Simulation summary

compound & space group & case & functional & remark & result & observed \\
\hline
Cu₄Al & C2/m & - & vdW-DF3-opt2 & doubtful: it includes the strain energy of another functional's geometry & formation enthalpy -0.15 eV per atom & - \\
Rb2NaCaF6 & Fm-3m & at 9 GPa & GGA-PBEsol & without LO-TO splitting & top zone-centre optical mode 526 cm-1 & - \\
CsNaZn₂Sb₂ & P3̄m1 & - & vdW-DF3-opt2 & - & CBM effective mass 0.05 m0 & - \\
LaScTa₂O₈ & C2 & - & MACE-MPA-0 (machine-learned potential) & - & wavenumber of the lowest-lying optical phonon at the Brillouin zone centre (negative if imaginary) 77.87 cm-1 & - \\
AgCuCdSiTe₄ & I4̄ & +2% biaxial strain in the (110) plane, other dimensions held & r²SCAN & - & calculated E_g (direct) 0.459 eV & - \\
Zn3SSe2 & P3m1 & - & GGA-PBEsol & - & wavenumber of the lowest-lying optical phonon at the Brillouin zone centre (negative if imaginary) 33.56 cm-1 & - \\
Sc6TeS12 & R-3 & - & GGA-PBEsol & - & formation enthalpy -1.45 eV per atom & - \\
Rb₂Ga₂Br₅Cl & P1 & - & HSE & - & calculated band gap E_g 4.26 eV & - \\
ZnCdHg2SeS2Te & Pm & - & r²SCAN & - & formation enthalpy -0.46 eV per atom & - \\
MgLaIr₂Ge₂ & P3̄m1 & - & WC & - & mean density of states in a window of roughly ±0.2 eV centred on E_F 0.513 states/eV per atom & - \\
FeCo2PdN & P4/mmm & - & r²SCAN & - & wavenumber of the lowest-lying optical phonon at the Brillouin zone centre (negative if imaginary) 156.4 cm-1 & - \\
MgSm₃Y₂ & P4/mmm & - & GGA-PBEsol & - & mean density of states in a window of roughly ±0.2 eV centred on E_F 5.019 states/eV per atom; spin polarization around the Fermi energy 74.20 %; highest spin moment of any atom 5.909 μB & - \\
Ba₅SrS₂Se₄ & C2/m & - & r²SCAN & - & one-third of the trace of the high-frequency dielectric tensor 4.627; zero-frequency electronic refractive index (directional average) 2.151 & - \\
Ni₂B & I4/mcm & - & r²SCAN & - & wavenumber of the lowest-lying optical phonon at the Brillouin zone centre (negative if imaginary) 159.8 cm-1 & - \\
Ba5Sb3P & Cmc21 & - & GGA-PBEsol & doubtful & one-third of the trace of the high-frequency dielectric tensor 11.82; zero-frequency electronic refractive index (directional average) 3.439 & - \\
SrN3Br & P21/m & - & GGA-PBEsol & - & wavenumber of the lowest-lying optical phonon at the Brillouin zone centre (negative if imaginary) 76.49 cm-1; one-third of the trace of the high-frequency dielectric tensor 3.546; zero-frequency electronic refractive index (directional average) 1.883 & - \\
AgPtCu & P4/nmm & - & PBEsol+SOC & - & calculated band gap E_g 0.00 eV & - \\
MgSc₂HfO₆ & R3̄ & - & GGA-PBEsol & - & calculated band gap E_g 4.70 eV & - \\
BaNb₂O₆ & C2/m & - & HSE & - & calculated E_g (direct) 5.137 eV & BaNb2O6 (C2221): band gap = 3.84 eV (powder, diffuse reflectance) \\
CuO & P4₂/mmc & - & GGA-PBEsol & - & wavenumber of the lowest-lying optical phonon at the Brillouin zone centre (negative if imaginary) 175.6 cm-1; phonon-limited basal-plane resistivity at room temperature 42.82 μΩ·cm; phonon-limited resistivity along the c axis at room temperature 22.29 μΩ·cm; λ_ep 0.422; conduction-electron mean free path at room temperature 3.801 nm & - \\
Sc₂ZrIn & Pmm2 & - & PET-OMat-S (machine-learned potential) & - & volume 23.3 Å^3/atom & - \\
Cu2ZnIn2Se4S & Cm & - & PET-OMat-S (machine-learned potential) & - & wavenumber of the lowest-lying optical phonon at the Brillouin zone centre (negative if imaginary) 40.57 cm-1 & - \\
Sc₂N & P6₃mc & - & HSE & - & volume 16.0 Å^3/atom & - \\
In₂Ga₅AlAs₈ & P3m1 & on the lattice of In2Ga5AlP8 & r²SCAN & - & calculated E_g (direct) 0.662 eV & - \\
BeCd₃TeS₃ & R3m & - & HSE & - & wavenumber of the lowest-lying optical phonon at the Brillouin zone centre (negative if imaginary) 48.05 cm-1 & - \\
RbAg2Cl3 & Immm & - & r²SCAN & without LO-TO splitting & top zone-centre optical mode 221 cm-1 & - \\
AsP₇S₁₂ & P1 & - & r2SCAN+D3(BJ) & - & crystal density 2.475 g/cm3; average distance from each atom to its closest neighbor 2.132 Å; lattice constant a 4.365 Å; lattice constant b 9.590 Å; c lattice constant 10.84 Å; mean As–neighbor distance (3 nearest neighbors) 2.279 Å & - \\
Ti₄AsSiN₂ & P6̄m2 & on the lattice of Ti4AuSiN2 & r²SCAN & - & mean density of states in a window of roughly ±0.2 eV centred on E_F 0.535 states/eV per atom & - \\
LaZnAuAg & R3m & - & HSE03 & - & mean density of states in a window of roughly ±0.2 eV centred on E_F 0.674 states/eV per atom; mean Fermi velocity ⟨v_F⟩ 5.232 10⁵ m/s & - \\
Y₂ZrN₃ & P3̄m1 & - & HSE & - & bulk modulus B_0 204 GPa & - \\
RaCaSeTe & R3m & - & HSE & - & calculated band gap E_g 2.48 eV & - \\
CdY4Se7 & Cm & on the lattice of MgY4Se7 & revPBE0 & - & calculated E_g (direct) 2.604 eV & - \\